monoclinic intermetallic MnAu3Cd (space group P21/m, No. 11); HSE06; computed band gap: 0.0 eV
TaTiCo3Cu (space group R3m), +0.8% uniaxial strain along [0001]; MACE-MPA-0 (machine-learned potential); volume: 13 Å³ per atom
monoclinic C3H6N6O5 (space group P21/c, No. 14), P = 3 GPa; rVV10; volume: 9 Å³ per atom [experiment: C3H6N6O5 (P21/c) at ambient pressure: volume = 9.64 Å³/atom (173 K, diffraction)]
Pt5Ni (space group P4/mmm), spins alternating (110) planes; HISS; computed band gap: 0.0 eV
RuNiPt6 (space group I4/mmm); r2SCAN; formation energy: 0.0 eV per atom
tetragonal strontium molybdenum selenide (Sr3Mo2Se7) (space group I4/mmm, No. 139); LDA; net magnetic moment: 0.2 μB per atom
cubic Bi2Ge2O7 (space group Fd-3m, No. 227), uniaxially strained by +2.4% along [001], zero transverse strain; DD-r2SCANH; computed smallest direct gap: 4.611 eV
orthorhombic ordered Cd0.2Hg0.8Se0.6S0.2Te0.2 (space group C2221, No. 20), +1% (010) biaxial strain; r2SCAN; volume: 30 Å³ per atom
monoclinic lutetium nickel zinc oxide (Lu2NiZnO6) (space group C2/m, No. 12), constrained to the La2NiZnO6 lattice; r2SCAN; computed band gap: 1.3 eV
monoclinic vanadium oxide (VO2) (space group C2/m, No. 12), constrained to the MnO2 lattice; HISS; net magnetic moment: 0.3 μB per atom
orthorhombic BeSiN2 (space group Pna21), -1.5% biaxial strain in the (001) plane; HSE06+BSE; refractive index at 589 nm with excitons: 2.143
Cr2Fe (space group Fmmm); MVS; net magnetic moment: 0.7 μB per atom